Calculated properties

Crystal, Symmetry, Case, Theory, Remark, Result, experiment
polar orthorhombic zirconium oxide, -, "(100)-oriented surface, 8.0 Å thick layer", PBE0@PBE, -, CBM depth below vacuum 2.40 eV, ZrO2 (phase not stated): electron affinity = 2.5 eV
zinc-blende cadmium(II) telluride, #216, "tellurium-site antimony, 1-in-16 replacement", PBE+D3, -, substitutional energy 1.68 eV, -
ordered ZnSe0.6Te0.4, #44, -, GGA-PBE, -, average volume per atom 26.1 A^3/atom, -
BaCoO2, #152, -, DFT-LDA, -, cell length a 5.619 Å; lattice parameter c 6.647 Å; theoretical density 6.255 g cm⁻³; avg. NN distance r_NN 2.038 Å; mean separation ⟨d⟩ between barium and its 14 closest neighbors 3.003 Å, "a = 5.85, c = 6.73 Å (hexagonal, BaZnO2 type)"
Ga2AlN3, #8, "neutral gallium vacancy (site 4 of 4), supercell of 24 atoms", GGA-PBEsol, -, total magnetization of the cell 2.976 μB; largest on-site spin moment 0.486 μB, -
Sn5SiGe6, #156, "neutral tin vacancy (site 1 of 5), supercell of 36 atoms", GGA-PBEsol, -, calculated HOMO-LUMO gap 0.000 eV, -
Li4PH, #88, "(001)-oriented surface, 12.1 Å thick layer", WC, doubtful: it includes the strain energy of another functional's geometry, E_surf 0.73 J/m², -
HfSi2, Fddd, "(100) surface, 3.8 Å film", GGA-PBEsol, -, density of states N(E) averaged over approximately E_F ± 0.2 eV 0.525 states/eV per atom, -
monostrontium ruthenate, #62, "(001)-oriented surface, 8.3 Å thick layer", GGA-PBE, -, density of states N(E) averaged over approximately E_F ± 0.2 eV 0.958 states/eV per atom, -
ordered Ga0.5Al0.5As0.5Sb0.5, #6, "neutral aluminum vacancy (site 2 of 4), supercell size: 32 atoms, reference: pure elements", GGA-PBEsol, -, defect formation enthalpy ΔH_f 1.95 eV, -
ordered Hf1.5Zr1.5PdSi4, #6, "silicon-site aluminum (site 3 of 8), 12.5% Al-doped", r2SCAN meta-GGA, -, density of states N(E) averaged over approximately E_F ± 0.4 eV 0.362 states/eV per atom, -
2H-NbSe2, P63/mmc, -, DFT-LDA, -, density of states N(E) averaged over approximately E_F ± 0.2 eV 0.858 states/eV per atom, -
ScInN2, P2/m, "neutral N vacancy (site 4 of 4), 24-atom cell, from the pure elements", GGA-PBE, doubtful: it includes the strain energy of another functional's geometry, defect formation enthalpy ΔH_f 1.63 eV, -
corundum-type In2O3, R-3c, "Ce substituting for In, 1 in 12", GGA-PBEsol, -, cell length a 5.569 Å; lattice parameter c 14.64 Å; average bond length at the dopant site (6 nearest neighbors) 2.304 Å; change in cell volume per atom 2.517 %, -
tetragonal gamma-lithium metaaluminate, -, "(001)-oriented surface, 7.8 Å thick layer", HSE06@PBE, -, calculated E_g 5.47 eV, -
ordered GaSe0.5S0.5, #164, "2D sheet, thickness of 2 layers", HSE06@PBE, -, calculated E_g 2.56 eV, -
delta-TiH2, Fm-3m, "(110) surface, 7.8 Å film", r2SCAN meta-GGA, -, E_surf 1.70 J/m², -
rutile stannic oxide, #136, -, PBE+D3(BJ), -, calculated E_g^dir 0.724 eV, "band gap = 3.8 eV (rutile, powder, UV-vis-NIR diffuse reflectance)"
Ga2AsP, P3m1, -, r2SCAN meta-GGA, -, calculated largest E_g near the Fermi energy 1.378 eV; calculated HOMO-LUMO gap 1.378 eV, "GaP0.5As0.5 (alloy, F-43m): band gap = 2.05 eV"
CoNiCu, #107, "(110)-oriented surface, 7.1 Å thick layer", r2SCAN meta-GGA, doubtful: it includes the strain energy of another functional's geometry, E_surf 2.20 J/m², -
Bi2Ge2O7, #227, -, rSCAN, -, reciprocal of the direction-averaged inverse hole effective mass 2.748 mₑ, -
zinc-blende AlAs, F-43m, -, HSE06 hybrid DFT, -, calculated E_g 2.29 eV, "band gap = 2.13 eV (zincblende, 300 K, indirect)"
Zr2Ni2In, #127, "(100)-oriented surface, 3.6 Å thick layer", GGA-PBEsol, -, E_vac − E_F 3.68 eV, -
TaWN2, #25, "tantalum-site bismuth (site 2 of 2), 1-in-6 replacement", r2SCAN meta-GGA, -, cell length a 2.947 Å; unit-cell edge length b 8.780 Å; lattice parameter c 5.051 Å; average bond length at the dopant site (6 nearest neighbors) 2.456 Å; change in cell volume per atom 4.064 %, -